Computed values

Task: estimate the PET-OMAD-S (machine-learned potential) result for IrPt6Rh (P-6m2).
Answer: C44 33.08 GPa, Poisson's ratio (Voigt–Reuss–Hill average) 0.393, polycrystalline longitudinal sound velocity 4.242 km/s, polycrystalline transverse sound velocity 1.782 km/s and elastic Debye temperature θD 244.6 K

Q: What does PET-MAD-S 1.6 (machine-learned potential) give for ZrMoN2 (P-6m2)?
A: The C44 is 142.1 GPa.

Task: estimate the PBE result for TiIr2Al (P4/mmm) (on the lattice of TiCo2Al).
Answer: C44 202.0 GPa

Task: estimate the SevenNet-l3i5+D3(BJ) (machine-learned potential) result for BiO4Sc (I-4).
Answer: C44 6.77 GPa, Poisson's ratio (Voigt–Reuss–Hill average) 0.246, polycrystalline longitudinal sound velocity 2.413 km/s, polycrystalline transverse sound velocity 1.401 km/s and elastic Debye temperature θD 151.8 K

Q: What does PET-OMat-S (machine-learned potential) give for Nb3Ti2Ge3 (P63/mcm)?
A: The C44 is 27.29 GPa.

Experiment gives Pt (Fm-3m) a C44 of 76.5 GPa (fcc).
Task: estimate the PBEsol result for platinum.
Answer: C44 78.86 GPa

Experiment gives Ag (Fm-3m) a C44 of 45.4 GPa (cubic, 298 K), a Poisson's ratio of 0.367 (293 K, isotropic aggregate), a longitudinal speed of sound of 3650 m/s (298 K), a transverse speed of sound of 1690 m/s, or 1.69 km/s (fcc) and a Debye temperature of 220 K (approximate, rounded value).
Task: estimate the LDA result for elemental silver.
Answer: C44 58.25 GPa, Poisson's ratio (Voigt–Reuss–Hill average) 0.374, polycrystalline longitudinal sound velocity 4.122 km/s, polycrystalline transverse sound velocity 1.847 km/s and elastic Debye temperature θD 246.0 K

As measured, Pd (Fm-3m) has a C44 of 71.73 GPa (fcc, single crystal, 300 K, adiabatic), a Poisson's ratio of 0.39 (fcc), a longitudinal speed of sound of 4372 m/s, or 4.372 km/s (polycrystal, 293 K), a transverse speed of sound of 1932 m/s (polycrystal, 293 K) and a Debye temperature of 275 K (fcc, calorimetric, approximate).
Q: What does PBEsol give for palladium?
A: The C44 is 77.62 GPa, the Poisson's ratio (Voigt–Reuss–Hill average) is 0.380, the polycrystalline longitudinal sound velocity is 4.796 km/s, the polycrystalline transverse sound velocity is 2.113 km/s and the elastic Debye temperature θD is 290.5 K.

Task: estimate the SevenNet-l3i5 (machine-learned potential) result for AlN2Zr (P-3m1).
Answer: C44 35.90 GPa

Q: What does SevenNet-0 (machine-learned potential) give for PtSn2Zn (P-3m1)?
A: The C44 is 13.47 GPa, the Poisson's ratio (Voigt–Reuss–Hill average) is 0.399, the polycrystalline longitudinal sound velocity is 3.059 km/s, the polycrystalline transverse sound velocity is 1.254 km/s and the elastic Debye temperature θD is 151.2 K.

Q: What does PET-MAD-S 1.6 (machine-learned potential) give for CGe4PbSi4 (R3m)?
A: The C44 is 7.26 GPa and the Poisson's ratio (Voigt–Reuss–Hill average) is 0.328.

Measurements on Ba (Im-3m) find a C44 of 9.5 GPa (single crystal), a Poisson's ratio of 0.28 (A2, 298 K), a longitudinal speed of sound of 2080 m/s (295 K), a transverse speed of sound of 1.16 km/s (W type (bcc)) and a Debye temperature of 110 K (bcc).
Q: What does r2SCAN give for bcc barium metal?
A: The C44 is 9.36 GPa, the Poisson's ratio (Voigt–Reuss–Hill average) is 0.213, the polycrystalline longitudinal sound velocity is 2.193 km/s, the polycrystalline transverse sound velocity is 1.325 km/s and the elastic Debye temperature θD is 108.4 K.

Q: What does MACE-MPA-0 (machine-learned potential) give for AlO3Ti (R3c)?
A: The C44 is 74.76 GPa, the Poisson's ratio (Voigt–Reuss–Hill average) is 0.319, the polycrystalline longitudinal sound velocity is 8.487 km/s, the polycrystalline transverse sound velocity is 4.375 km/s and the elastic Debye temperature θD is 685.7 K.

Q: What does PET-OMat-S (machine-learned potential) give for BiScAl2O6 (R3)?
A: The C44 is 80.15 GPa, the Poisson's ratio (Voigt–Reuss–Hill average) is 0.263, the polycrystalline longitudinal sound velocity is 6.665 km/s, the polycrystalline transverse sound velocity is 3.780 km/s and the elastic Debye temperature θD is 567.8 K.

Q: What does PET-MAD-S 1.6 (machine-learned potential) give for AlAs3In3Sb (P3m1)?
A: The C44 is 22.26 GPa, the Poisson's ratio (Voigt–Reuss–Hill average) is 0.297, the calculated Vickers hardness (empirical relation) is 3.888 GPa, the polycrystalline longitudinal sound velocity is 4.132 km/s, the polycrystalline transverse sound velocity is 2.219 km/s and the elastic Debye temperature θD is 241.5 K.

As measured, Nb (Im-3m) has a C44 of 28.4 GPa (single crystal, 298 K).
Task: estimate the MS2 result for niobium metal.
Answer: C44 11.77 GPa

Q: What does PET-OMat-S (machine-learned potential) give for Cr2Nb4C3 (P-3m1)?
A: The C44 is 58.75 GPa, the Poisson's ratio (Voigt–Reuss–Hill average) is 0.322, the polycrystalline longitudinal sound velocity is 6.542 km/s, the polycrystalline transverse sound velocity is 3.351 km/s and the elastic Debye temperature θD is 476.4 K.

Task: estimate the MACE-MPA-0 (machine-learned potential) result for Mg3O7Zn4 (R3m) (ordered R3m structure with 29% unlike-atom pairs).
Answer: C44 38.19 GPa, Poisson's ratio (Voigt–Reuss–Hill average) 0.338, polycrystalline longitudinal sound velocity 6.540 km/s, polycrystalline transverse sound velocity 3.236 km/s and elastic Debye temperature θD 468.1 K

Task: estimate the PET-OMat-S (machine-learned potential) result for FeNi6Pt (P4/mmm).
Answer: C44 120.8 GPa

Q: What does PET-OMat-S (machine-learned potential) give for CoLuNiO4 (R3m)?
A: The C44 is 63.12 GPa.

Task: estimate the PBEsol result for half-Heusler GeHfPt.
Answer: C44 82.81 GPa, Poisson's ratio (Voigt–Reuss–Hill average) 0.324, polycrystalline longitudinal sound velocity 4.410 km/s, polycrystalline transverse sound velocity 2.249 km/s and elastic Debye temperature θD 281.1 K

Task: estimate the SevenNet-l3i5 (machine-learned potential) result for Cs4GaNbBr12 (R-3m).
Answer: C44 2.44 GPa, Poisson's ratio (Voigt–Reuss–Hill average) 0.305, polycrystalline longitudinal sound velocity 1.703 km/s, polycrystalline transverse sound velocity 0.902 km/s and elastic Debye temperature θD 87.72 K

Experiment gives AgLa (Pm-3m) a C44 of 20.9 GPa (270 K, elastic constant measurement) and a Debye temperature of 125 K (cubic, calorimetric).
Q: What does PBE give for CsCl-type AgLa (Pm-3m)?
A: The C44 is 21.72 GPa, the Poisson's ratio (Voigt–Reuss–Hill average) is 0.377, the polycrystalline longitudinal sound velocity is 3.071 km/s, the polycrystalline transverse sound velocity is 1.365 km/s and the elastic Debye temperature θD is 150.8 K.

Task: estimate the MACE-MPA-0 (machine-learned potential) result for Pb3S2Se (P-3m1).
Answer: C44 34.29 GPa, Poisson's ratio (Voigt–Reuss–Hill average) 0.287, polycrystalline longitudinal sound velocity 3.243 km/s, polycrystalline transverse sound velocity 1.771 km/s and elastic Debye temperature θD 193.1 K

Q: What does PBE give for L12 Ir3Ta?
A: The C44 is 253.1 GPa, the Poisson's ratio (Voigt–Reuss–Hill average) is 0.238, the polycrystalline longitudinal sound velocity is 5.386 km/s, the polycrystalline transverse sound velocity is 3.160 km/s and the elastic Debye temperature θD is 421.9 K.

Q: What does MACE-MPA-0 (machine-learned potential) give for MgO2Zn (P-4m2)?
A: The C44 is 70.29 GPa, the Poisson's ratio (Voigt–Reuss–Hill average) is 0.337, the polycrystalline longitudinal sound velocity is 6.576 km/s, the polycrystalline transverse sound velocity is 3.257 km/s and the elastic Debye temperature θD is 472.1 K.

Experimentally, InN (P63mc) has a Knoop hardness of 1140 kgf/mm² (wurtzite) and a Debye temperature of 660 K (calorimetric, fit over narrow temperature range, heat capacity Debye fit). Experimentally, InN (P63mc) has a C44 of 55 GPa (film, grazing-incidence inelastic x-ray scattering).
Task: estimate the GFN1-xTB (tight binding) result for indium(III) nitride.
Answer: C44 22.85 GPa, Poisson's ratio (Voigt–Reuss–Hill average) 0.335, calculated Vickers hardness (empirical relation) 4.312 GPa, polycrystalline longitudinal sound velocity 4.326 km/s, polycrystalline transverse sound velocity 2.156 km/s and elastic Debye temperature θD 277.9 K

Q: What does PET-MAD-S 1.6 (machine-learned potential) give for Zn6Sb3As (R-3m)?
A: The C44 is 15.43 GPa, the Poisson's ratio (Voigt–Reuss–Hill average) is 0.374, the polycrystalline longitudinal sound velocity is 3.604 km/s, the polycrystalline transverse sound velocity is 1.617 km/s and the elastic Debye temperature θD is 189.7 K.

Q: What does PBE+D3(BJ) give for rhombohedral antimony(III) selenide (R-3m)?
A: The C44 is 30.91 GPa.

Q: What does MACE-MPA-0+D3(BJ) (machine-learned potential) give for Hf2SnSiO8 (I-4m2)?
A: The C44 is 36.61 GPa, the Poisson's ratio (Voigt–Reuss–Hill average) is 0.372, the polycrystalline longitudinal sound velocity is 6.261 km/s, the polycrystalline transverse sound velocity is 2.829 km/s and the elastic Debye temperature θD is 413.6 K.

Q: What does WC give for sc arsenic?
A: The C44 is 25.26 GPa.

Task: estimate the PET-MAD-S 1.6 (machine-learned potential) result for Ge2TiV (R-3m).
Answer: C44 110.4 GPa, Poisson's ratio (Voigt–Reuss–Hill average) 0.252, polycrystalline longitudinal sound velocity 5.602 km/s, polycrystalline transverse sound velocity 3.226 km/s and elastic Debye temperature θD 421.5 K